Simulation summary

orthorhombic Li2CaRuF8 (Cmmm, no. 65)
functional: HSE06
calculated least direct gap: 2.99 eV

tetragonal KLa5S8 (I-4, no. 82)
functional: HSE06
calculated least direct gap: 2.90 eV
calculated band gap with spin-orbit coupling: 2.85 eV

monoclinic Ba2Cd(BO3)2 (C2/m, no. 12)
functional: HSE06
calculated least direct gap: 5.04 eV
calculated band gap with spin-orbit coupling: 5.04 eV

triclinic C30H44S4 (P-1, no. 2)
functional: HSE06
calculated least direct gap: 3.61 eV
calculated band gap with spin-orbit coupling: 3.54 eV

tetragonal Rb2PdI2Br4 (I4/mmm, no. 139)
functional: HSE06
calculated least direct gap: 1.32 eV
calculated band gap with spin-orbit coupling: 0.82 eV
calculated least direct gap with spin-orbit coupling: 1.26 eV

trigonal TlSb(AsO4)2 (P-3, no. 147)
functional: r2SCAN
calculated least direct gap: 3.58 eV
calculated band gap with spin-orbit coupling: 2.75 eV

monoclinic C20H28CuNa2O26 (C2/m, no. 12)
functional: HSE06
calculated least direct gap: 3.57 eV

triclinic Na5U2Cl12 (P-1, no. 2)
functional: HSE06
calculated least direct gap: 0.17 eV

monoclinic Ba2Pu3O8 (C2/m, no. 12)
functional: r2SCAN
calculated least direct gap: 0.77 eV
calculated band gap with spin-orbit coupling: 0.63 eV

YZnSbO (P4/nmm)
functional: HSE06
calculated least direct gap: 1.20 eV
calculated band gap with spin-orbit coupling: 0.64 eV
calculated least direct gap with spin-orbit coupling: 0.97 eV

monoclinic Rb3Nd2DySe6 (C2/m, no. 12)
functional: HSE06
remark: 4f levels left out
calculated least direct gap: 3.10 eV

trigonal potassium lanthanum ferrocyanide (KLaFe(CN)6) (P-31c, no. 163)
functional: HSE06
calculated least direct gap: 5.20 eV
calculated band gap with spin-orbit coupling: 5.10 eV

Fr2CrBr4 (I4/mmm)
functional: HSE06
calculated least direct gap: 1.81 eV

Cs2HgCl4 (Pnma)
functional: r2SCAN+rVV10
calculated least direct gap: 3.35 eV
calculated band gap with spin-orbit coupling: 3.33 eV

orthorhombic C4H4N2 (Pna2_1, no. 33)
functional: HSE06
calculated least direct gap: 4.92 eV
calculated band gap with spin-orbit coupling: 4.76 eV

CuCrO2 (R-3m)
functional: r2SCAN+U
calculated least direct gap: 2.25 eV
experimental value: smallest direct gap 3.24 eV (powder, 295 K, diffuse reflectance)

CeMnO(AsO4) (C2/c)
functional: HSE06
calculated least direct gap: 2.41 eV

orthorhombic Ag2BAsS4 (Pmn2_1, no. 31)
functional: HSE06
calculated least direct gap: 2.05 eV
calculated band gap with spin-orbit coupling: 1.94 eV

SrEuSi (Pnma)
functional: r2SCAN
calculated least direct gap: 0.09 eV

triclinic C8H8N2S (P-1, no. 2)
functional: HSE06
calculated least direct gap: 3.01 eV
calculated band gap with spin-orbit coupling: 2.95 eV

monoclinic C10H8CaF4O6 (C2/c, no. 15)
functional: HSE06
calculated least direct gap: 4.49 eV
calculated band gap with spin-orbit coupling: 4.49 eV

tetragonal Tl2CuSbS4 (I-4, no. 82)
functional: r2SCAN+rVV10
calculated least direct gap: 0.95 eV
calculated band gap with spin-orbit coupling: 0.85 eV

triclinic C11H9CuIN3O (P-1, no. 2)
functional: HSE06
calculated least direct gap: 2.67 eV
calculated band gap with spin-orbit coupling: 2.63 eV
calculated least direct gap with spin-orbit coupling: 2.63 eV

triclinic Cu2Mn(AsO4)2 (P-1, no. 2)
functional: HSE06
calculated least direct gap: 2.76 eV